PET-MAD-S 1.6 (machine-learned potential) run on orthorhombic Al1 Ba1 Sn3 Sr1 Zn4 in I212121 finished: transverse speed of sound in a polycrystal = 1.965 km/s, elastic Debye temperature = 226.9 K
MACE-MPA-0 (machine-learned potential) run on tetragonal Co4 Sn6 Y1 in I-42m, (001)-oriented surface, 9.3 Å thick finished: surface energy = 1.0 J/m2
optB88-vdW run on WCo in R-3m, (11-20) surface, 5.4 Å film finished: work function = 4.0 eV
HSE06 run on rhombohedral Hg1 Se1 Te1 Zn1 in R3m, neutral Zn_{Hg} defect (next to 3 Se and 1 Te), supercell size: 32 atoms, reference: pure elements (remark: doubtful: it includes the strain energy of another functional's geometry) finished: defect formation energy = -0.9 eV
HSE06 run on MnCo2Al4 in R-3m finished: density of states within about 0.4 eV of the Fermi level = 0.300 states/eV per atom, largest spin moment on one atom = 3.636 μB
r2SCAN+SOC run on monoclinic C5 Ta3 V2 in C2/m, Ge_{C} defect (next to 3 Ta and 3 V), 1 in every 15 substituted (remark: doubtful: it includes the strain energy of another functional's geometry) finished: substitution energy = 3.1 eV
r2SCAN+D3(BJ) run on BiB2O4F in P32, Ge substituting for B (next to 1 F and 3 O), 1 in 6 finished: theoretical widest gap near the Fermi level = 1.333 eV, theoretical gap between filled and empty levels = 0.822 eV; vs measured: undoped BiB2O4F (P32): band gap 4.43 eV (powder, 295 K, UV-Vis diffuse reflectance)
PBEsol run on In2Al3P3As2 in Cm finished: theoretical smallest direct gap = 1.367 eV
r2SCAN run on tetragonal Cd2 La1 Mg4 Y1 in P4/mmm finished: elastic constant C33 = 70.62 GPa, elastic constant C44 = 35.21 GPa, energy of mixing from LaYCd6 and LaYMg6 in the P4/mmm structure = 21.87 meV/atom, Poisson's ratio (Hill average) = 0.242, longitudinal speed of sound in a polycrystal = 4.173 km/s, transverse speed of sound in a polycrystal = 2.434 km/s
PBEsol run on hexagonal P3 Pr1 Zn3 in P63/mmc, Ga_{Zn} defect (3-fold site), 1 in every 18 substituted (remark: doubtful) finished: substitution energy = 0.0 eV
HISS run on tetragonal Br5 Cd1 Cs3 in I4/mcm, Al_{Cd} defect, 1 in every 4 substituted finished: theoretical widest gap near the Fermi level = 3.728 eV, theoretical gap between filled and empty levels = 0.953 eV, net spin moment of the cell = 1 μB, largest spin moment on one atom = 0.381 μB
PBEsol run on Mn8N in Fm-3m (remark: doubtful) finished: density of states within about 0.4 eV of the Fermi level = 1.014 states/eV per atom, spin polarisation near the Fermi level = -15.33 %, largest spin moment on one atom = 2.058 μB
HSE06 run on Sc4Rh5In in P4/mmm, (101) surface, 12.6 Å film finished: theoretical band gap = 0.0 eV
HSE06 run on cubic In1 Pt1 Sr1 in P213, (001)-oriented surface, 10.5 Å thick finished: theoretical band gap = 0.0 eV
HSE12s run on rhombohedral La3 Rh2 in R-3 finished: density of states within about 0.4 eV of the Fermi level = 0.670 states/eV per atom
vdW-DF3-opt2 run on A15 Ti3Ir in Pm-3n, Al substituting for Ti, 1 in 24 (remark: doubtful: it includes the strain energy of another functional's geometry) finished: substitution energy = -0.4 eV